| Compound | Symmetry | System | experimental value | Functional | Remark | Result |
|---|---|---|---|---|---|---|
| zinc-blende Si$_{0.5}$Ge$_{0.5}$ | - | +1% uniaxial strain along [110], other dimensions held | - | DFT (PBEsol) | - | E$_{strain}$ 1.044 meV/atom; uniaxial stress (+ tensile, − compressive) 1.586 GPa |
| Mg$_{3}$Rh$_{3}$Ge | R$\bar{3}$m, no. 166 | - | - | hybrid DFT (HSE06) | - | average volume per atom 16 Å³/atom |
| V2Sn | I4/mmm | - | - | DFT (PBEsol) | - | ΔE$_{f}$ -0.1 eV per atom |
| Pb$_{2}$ZnSeTe$_{2}$ | I$\bar{4}$m2, no. 119 | - | - | PET-MAD-S 1.6 (machine-learned potential) | - | ΔE$_{f}$ -0.4 eV per atom |
| V2NiCu | P4/mmm | - | - | r²SCAN+SOC | - | N(E) within ~0.2 eV of E$_{F}$ 0.900 states/eV per atom; average band velocity magnitude at E$_{F}$ 3.467 10⁵ m/s |
| B$_{2}$NP | R3m, no. 160 | - | - | SevenNet-l3i5 (machine-learned potential) | doubtful: it relaxed to a cell whose proportions differ from the given one's by over 8% | average volume per atom 8 Å³/atom |
| CoNiRu$_{4}$ | P4/mmm, no. 123 | - | - | DFT (LDA) | - | N(E) within ~0.2 eV of E$_{F}$ 1.190 states/eV per atom |
| Ba2CrSbO6 | Fm-3m | +1.5% biaxial strain in the (111) plane | - | hybrid DFT (HSE06) | - | theoretical band gap 2.6 eV |
| In$_{3}$GaN$_{3}$Sb | Pmm2, no. 25 | - | - | MACE-MPA-0 (machine-learned potential) | - | lowest zone-center optical phonon frequency (negative if imaginary) 53.23 cm^-1 |
| CaPtSi | P4/nmm | - | - | DFT (r2SCAN) | - | N(E) within ~0.2 eV of E$_{F}$ 0.522 states/eV per atom; Drude plasma energy ħω_p averaged over directions 4.532 eV; Drude plasma frequency for light polarized in the basal plane 5.205 eV; Drude plasma frequency for light polarized along c 2.729 eV; bulk resistivity × MFP, directional mean 13.72 10⁻¹⁶ Ω m²; in-plane ρ$_{0}$ × λ (⊥ c) 10.35 10⁻¹⁶ Ω m² |
| Cd$_{2}$YSbO$_{6}$ | R3, no. 146 | - | - | DFT (PBEsol) | - | Θ$_{D}$ (elastic) 439.5 K |
| Zn4STe3 | P3m1 | - | - | Hartree-Fock | - | average volume per atom 29 Å³/atom |
| SrSn4Se5 | Immm | -1% uniaxial strain along [010] | - | HISS | - | average volume per atom 28 Å³/atom |
| AgCuAl2O4 | P-6m2 | -3.6% biaxial strain in the (0001) plane | - | r²SCAN+rVV10 | - | average volume per atom 10 Å³/atom |
| CdHgS2 | R3m | at 4.5 GPa | - | DFT (r2SCAN) | - | lowest zone-center optical phonon frequency (negative if imaginary) 11.92 cm^-1 |
| Ga$_{3}$BP$_{3}$Sb | Amm2, no. 38 | - | - | DFT (r2SCAN) | - | theoretical band gap 1.1 eV |
| SiSe$_{2}$F$_{5}$ | C2/m, no. 12 | +0.75% shear strain between [100] and [010] | - | r²SCAN+D3(BJ) | - | N(E) within ~0.2 eV of E$_{F}$ 0.111 states/eV per atom; E$_{strain}$ 0.090 meV/atom; shear stress σ$_{s}$ 0.245 GPa |
| SnH4 | C2/c | - | - | PET-OMat-S+D3(BJ) (machine-learned potential) | - | lowest zone-center optical phonon frequency (negative if imaginary) 31.28 cm^-1 |
| ZnZr$_{2}$N | R3m, no. 160 | on the lattice of MgZr2N | - | DFT (PBEsol) | - | in-plane ρ$_{0}$ × λ (⊥ c) 12.60 10⁻¹⁶ Ω m²; ρλ product along [001] 14.66 10⁻¹⁶ Ω m² |
| BaSr$_{2}$TiSn$_{2}$O$_{9}$ | P3m1, no. 156 | - | - | hybrid DFT (HSE06) | - | direction-averaged hole mass m$_{h}$ (harmonic mean) 1.064 m_0; shear modulus (VRH average) 104.5 GPa; VRH Young's modulus 260.9 GPa; highest zone-center phonon frequency of the computed cell 818.3 cm^-1; Poisson's ratio (Voigt–Reuss–Hill average) 0.248; polycrystalline P-wave velocity 7.040 km s⁻¹ |
| VGeBi | I4mm, no. 107 | - | - | PBEsol+DMFT | - | largest long-lived d-shell local moment in the paramagnetic state 0.725 μ_B; maximum instantaneous local moment of a d shell 2.083 μ_B; mass enhancement m*/m 1.642 |
| ordered CuGaS$_{0.5}$Se$_{1.5}$ | C2, no. 5 | - | - | DFT (PBEsol) | - | bulk modulus 75 GPa |
| MoSi$_{2}$C$_{3}$ | P6$_{3}$mc, no. 186 | - | - | MS-PBEl | - | N(E) within ~0.4 eV of E$_{F}$ 0.297 states/eV per atom |
| lanthanum vanadate | Pban, no. 50 | - | LaVO4 (monoclinic monazite, P21/c): band gap = 3.5 eV (powder) | DFT (LDA) | - | theoretical band gap 2.5 eV |